Calculated properties

C6H4Ag2N2O5 (P21/c) was studied in r2SCAN+rVV10, where its formation energy from the elements equals -0.46 eV per atom.

In the lab, (VO)2F4·3H2O (C2/c) shows a volume of 9.77 Å³/atom (173 K, diffraction). (VO)2F4·3H2O (C2/c) was studied in r2SCAN+U+rVV10, where its average volume per atom equals 9.2 Å^3/atom.

Within r2SCAN meta-GGA, Cu<sub>2</sub>HfSc (P4/mmm) is found to have an absolute local spin moment on Hf including SOC of 0.15 μB and a total spin moment (SOC included) of 0.34 μB per formula unit.

Within r2SCAN meta-GGA, In<sub>2</sub>MgSr<sub>2</sub> (C2/m) is found to have a stiffness matrix element C<sub>11</sub> of 40.2 GPa, a stiffness matrix element C<sub>12</sub> of 29.6 GPa, a stiffness matrix element C<sub>13</sub> of 20.0 GPa, a stiffness matrix element C<sub>22</sub> of 46.7 GPa, a stiffness matrix element C<sub>23</sub> of 21.6 GPa and a stiffness matrix element C<sub>33</sub> of 56.3 GPa.